PBEsol gives CaAl2O4 [P21/m] (+2.4% uniaxial strain along [100]) (remark: without LO-TO splitting) a highest zone-center phonon frequency of 744 cm-1.
Stillinger-Weber (force field) gives Cd5Se4Te [R3m] (remark: without LO-TO splitting) a highest zone-center phonon frequency of 254 cm-1.
PET-OMat-S (machine-learned potential) predicts that kotulskite (palladium monotelluride) (under biaxial strain of -0.5% in the (0001) plane) (remark: without LO-TO splitting) has a highest zone-center phonon frequency of 163 cm-1.
r2SCAN gives ordered YFe₂Si₁.₅Ge₀.₅ [Amm2, No. 38] (remark: without LO-TO splitting) a highest zone-center phonon frequency of 434 cm-1.
PET-MAD-S 1.6+D3(BJ) (machine-learned potential) predicts that CsPbSe₃ [P1̄, No. 2] (remark: without LO-TO splitting) has a highest zone-center phonon frequency of 250 cm-1.
PBEsol gives Sb2Te2Se [P21/m] (remark: without LO-TO splitting) a highest zone-center phonon frequency of 173 cm-1. As measured, Sb2Te2Se (rhombohedral tetradymite-type, R-3m) has a highest zone-centre phonon of 168 cm⁻¹ (300 K, polarised micro-Raman).
PBEsol gives Zr5Te [Cmmm] (at 8 GPa) (remark: without LO-TO splitting) a highest zone-center phonon frequency of 214 cm-1.
PBEsol predicts that ZrIr2In [P4/mmm] (remark: without LO-TO splitting) has a highest zone-center phonon frequency of 211 cm-1.